Computed values

orthorhombic NbAlO2Se2 (Cmmm) | PW91 | average DOS within approximately ±0.2 eV of the Fermi level: 0.394 states/eV per atom
hexagonal FeSi (P63/mmc), starting model isostructural with NiAs | DFT-PBEsol (remark: doubtful) | maximum local spin moment: 0.343 Bohr magnetons
cubic SmS (Fm-3m), +2% uniaxial deformation along [110] | DFT-PBEsol | volume: 23.2 Å3/atom [measured: unstrained SmS (Fm-3m): volume = 23.15 Å³/atom (diffraction)]
tetragonal CoBa2HgO4 (P4/mmm) | DFT-PBEsol | heat of formation: -1.71 eV atom⁻¹